{"formula": "orthorhombic SbTaO4", "sg": "Cmc21, No. 36", "xc": "HSE06 hybrid DFT", "calculated min. direct gap [eV]": 4.182, "measured": "SbTaO4 (Pna21): band gap 3.7 eV (powder, diffuse reflectance)"}
{"formula": "cubic TaIrSi", "sg": "F-43m, No. 216", "case": "(001)-plane biaxial strain: -2.25%", "xc": "evGW0@r2SCAN", "calculated min. direct gap [eV]": 1.893}
{"formula": "monoclinic ZrS3 (zirconium trisulphide)", "sg": "P21/m, No. 11", "xc": "HSE06+D3(BJ)", "calculated min. direct gap [eV]": 2.030, "measured": "smallest direct gap 2.57 eV (ZrSe3 type, single crystal, E perpendicular to b, optical absorption)"}
{"formula": "rhombohedral ordered Cd0.25Hg0.75Te", "sg": "R3m, No. 160", "xc": "HSE06 hybrid DFT", "calculated min. direct gap [eV]": 0.203}
{"formula": "monoclinic SrCu2SiSe2Te2", "sg": "C2, No. 5", "case": "constrained to the BaCu2SiSe2Te2 lattice", "xc": "r2SCAN+rVV10", "calculated min. direct gap [eV]": 1.328}
{"formula": "rhombohedral PbZn3Se2Te2", "sg": "R3m, No. 160", "xc": "r2SCAN+rVV10", "calculated min. direct gap [eV]": 1.056}
{"formula": "rhombohedral In4GaP3As2", "sg": "R3m, No. 160", "xc": "SCAN", "calculated min. direct gap [eV]": 0.194}
{"formula": "rhombohedral CdCN2 (cadmium carbodiimide)", "sg": "R-3m, No. 166", "case": "(11-20)-plane biaxial strain: -0.8%", "xc": "HSE06 hybrid DFT", "calculated min. direct gap [eV]": 3.667, "strain energy [meV/atom]": 1.105, "average in-plane stress (tensile positive) [GPa]": -1.512}
{"formula": "rhombohedral As2S2Se", "sg": "R-3m, No. 166", "case": "constrained to the Sb2S2Se lattice", "xc": "HSE06+D3", "calculated min. direct gap [eV]": 1.272}
{"formula": "monoclinic CaGe3S4", "sg": "Pm, No. 6", "case": "(010)-plane biaxial strain: +2.4%", "xc": "r2SCANh", "calculated min. direct gap [eV]": 1.218}
{"formula": "InGa2As3", "sg": "C2/m", "case": "on the lattice of InGa2P3", "xc": "BLYP", "remark": "doubtful: the gap is so narrow that the bands may be crossed or inverted", "calculated min. direct gap [eV]": 0.425}
{"formula": "wurtzite cadmium(II) selenide", "sg": "P63mc, No. 186", "xc": "HSE06 hybrid DFT", "calculated min. direct gap [eV]": 1.569, "measured": "band gap 1.74 eV (hexagonal)"}